Calculated properties

rock-salt MnN (Fm-3m) was studied in DFT-r2SCAN, where its mass per unit volume equals 6.22 g/cc.
Within the study of a defect (r2SCAN+rVV10, against HSE06's band edges), the $\mathrm{P_{S}}$ defect in orthorhombic rubidium palladium sulfide Rb$_{2}$Pd$_{2}$S$_{3}$ (Fmmm) is found to have a defect formation energy (DFE) with E$_{F}$ at the center of the band gap, under defect-favoring growth conditions of 1.73 eV.
monoclinic In$_{3}$Al$_{3}$SiS$_{8}$ (C2) was studied in r2SCAN+rVV10, where its shear modulus μ equals 21 GPa and its Young modulus equals 53 GPa.
Within DFT-r2SCAN, hexagonal Mn$_{3}$Fe$_{3}$Si$_{2}$P (P$\bar{6}$2m) (elements: metals) is found to have a lowest energy change on exchanging the positions of two dissimilar atoms of 0.52 eV.
Within DFT-r2SCAN, cubic ruthenium germanide Ru$_{4}$Ge$_{3}$ (I$\bar{4}$3d) is found to have an average volume per atom of 15 Å³ per atom.
hexagonal RbClO$_{4}$ (P6$_{2}$22) was studied in G₀W₀@r2SCAN, where its calculated fundamental band gap from G₀W₀ equals 9.84 eV.
Within rev-vdW-DF2, trigonal Bi$_{2}$Te$_{2}$S (P$\bar{3}$c1) is found to have a calculated band gap of 0.5 eV. Experimentally, Bi2Te2S (R-3m) has a band gap of 0.22 eV (polycrystal, from the Seebeck coefficient against temperature).
Within DFT-r2SCAN, rhombohedral titanium tantalum nitride TiTa$_{4}$N$_{5}$ (R$\bar{3}$m) is found to have a K$_{0}$ of 348 GPa.